rhombohedral SrLaTe2 in R-3m, No. 166 by r2SCAN+rVV10 -> bulk modulus 47 GPa
rhombohedral PN5S3F2 in R3m, No. 160 by r2SCAN+rVV10 -> bulk modulus 12 GPa
YTaGe in P4/nmm by r²SCAN -> bulk modulus 112 GPa
monoclinic mercury tungstate in P2/c, No. 13 by r²SCAN -> bulk modulus 111 GPa; vs expt.: HgWO4 (C2/c): bulk modulus = 72.7 GPa (powder, high-pressure X-ray diffraction to 16 GPa)